| compound | symmetry | system | method | remark | result | experiment |
|---|---|---|---|---|---|---|
| Ca2O2Br3 | C2/m | - | PBEsol | - | formation energy -1.8 eV/atom | - |
| BiAgBa | P63/mmc, no. 194 | - | GAM | - | volume 37 Å³/atom | volume 32.39 Å³/atom (diffraction) |
| CuAuZr4 | Cmmm, no. 65 | - | r2SCAN | - | formation energy -0.3 eV/atom | - |
| Pt3Pd5Si4 | I-42m, no. 121 | - | PBEsol | - | density of states within about 0.4 eV of the Fermi level 0.363 states/eV per atom; shear modulus (Hill average) 55.04 GPa; Young's modulus (Hill average) 151.2 GPa; highest zone-centre vibration of the computed cell 405.7 cm⁻¹; energy of mixing from Pt2Si and Pd2Si in the I4/mmm structure -16.26 meV/atom; Poisson's ratio (Hill average) 0.374 | - |
| CdCaSrAsSb | Cmc21, no. 36 | uniaxial strain ∥ [100]: +2% | M11 | - | calculated smallest direct gap 5.246 eV | - |
| AgMgAsO4 | Cmcm, no. 63 | - | r2SCAN+D3(BJ) | - | mean electron effective mass 0.35 m_e | - |
| rock salt PbSe | - | +1% biaxial strain parallel to (110), zero out-of-plane strain | HSE06 | - | calculated smallest direct gap 0.784 eV | unstrained PbSe (rocksalt, Fm-3m): smallest direct gap 0.29 eV (300 K) |
| InLu5 | P4/mmm, no. 123 | - | PBEsol | - | density 10.43 g/cm³; mean distance to the nearest neighbour 3.281 Å; lattice constant a 3.393 Å; lattice constant c 13.69 Å; mean distance from the Lu site to its 12 nearest neighbours 3.355 Å | - |
| RhNaSe2 | P-3m1, no. 164 | - | HSEsol | - | calculated smallest direct gap 1.763 eV | - |
| Cu5Ge | R32, no. 155 | - | AM05 | - | density of states within about 0.2 eV of the Fermi level 0.281 states/eV per atom | - |
| Nb2CrMn | Fm-3m | - | PET-OMat-S (machine-learned potential) | - | longitudinal speed of sound in a polycrystal 5.997 km/s; transverse speed of sound in a polycrystal 2.957 km/s; elastic Debye temperature 403.4 K | - |
| AlInHf4 | P-6m2, no. 187 | at the lattice parameters of Sc4InAl | WC | - | calculated band gap 0.0 eV | - |
| ScY2Mg | P4/mmm, no. 123 | - | PET-MAD-S 1.6 (machine-learned potential) | - | volume 29 Å³/atom | - |
| chalcostibite CuSbS2 | - | uniaxial strain ∥ [100]: +1.5% | r2SCAN | - | lowest optical phonon at the zone centre (negative if imaginary) 34.72 cm⁻¹; mean lattice thermal conductivity at 300 K 3.022 W/(m K); mean lattice thermal conductivity at 300 K with a single isotope of each element 3.030 W/(m K) | unstrained CuSbS2 (Pnma): thermal conductivity 1.5 W/(m K) (300 K) |
| inverse Heusler AlFeMn2 | - | - | r2SCAN | doubtful | formation energy 0.0 eV/atom | - |
| MoAs | P-6m2, no. 187 | - | r2SCAN | - | elastic constant C33 420.8 GPa; elastic constant C44 153.7 GPa; highest zone-centre vibration of the computed cell 288.0 cm⁻¹; Poisson's ratio (Hill average) 0.251; longitudinal speed of sound in a polycrystal 6.344 km/s; transverse speed of sound in a polycrystal 3.658 km/s | - |